We ran GGA-PBEsol on VFeMn2O6 (space group #123) and found that its computed VBM–CBM gap is 0.00 eV. When ordered Si0.5Ge0.2Sn0.3 (space group #160) (-4.5% biaxial strain in the (0001) plane, other dimensions held) is calculated with GGA-PBE, the computed VBM–CBM gap is 0.00 eV. We ran PBEsol0 on Sb2S3 (space group R-3m) and found that its computed VBM–CBM gap is 1.04 eV. In the lab, Sb2S3 (orthorhombic, Pnma) shows a band gap of 1.7 eV (300 K). When ordered AlP0.5Sb0.5 (space group #160) (+3.6% shear strain between [1-100] and [11-20]) is calculated with GW (G0W0@PBE), the computed VBM–CBM gap is 0.92 eV. We ran HSE06@PBE on SnZnBeGeP4 (space group #82) (+2.25% shear strain between [001] and [110]) and found that its computed VBM–CBM gap is 1.68 eV. We ran LAK on CuMg4P3 (space group P-6m2) (at 1 GPa) and found that its computed VBM–CBM gap is 0.00 eV. When beta-silver bismuth selenide is calculated with HSE06@PBE, the computed VBM–CBM gap is 0.73 eV. Measurements on AgBiSe2 (P-3m1) find a band gap of 0.6 eV (at an unstated temperature). We ran PBEsol0 on Hg2Zn2S3Se (space group P3m1) and found that its computed VBM–CBM gap is 1.46 eV. When corundum-type In2O3 (space group R-3c) (+1% biaxial strain in the (0001) plane) is calculated with PBE0@PBE, the computed VBM–CBM gap is 2.98 eV. In the lab, unstrained In2O3 (corundum type, R-3c) shows a band gap of 3.0 eV (approximate). When cotunnite-type SrH2 (space group Pnma) (-1.2% biaxial strain in the (001) plane) is calculated with RPBE, the computed VBM–CBM gap is 3.28 eV. When tetragonal PbTiO3 (space group P4mm) (+2% biaxial strain in the (110) plane) is calculated with GGA-PBE, the computed VBM–CBM gap is 1.62 eV. When AlBN2 (space group #187) is calculated with PBE+D3, the computed VBM–CBM gap is 2.52 eV.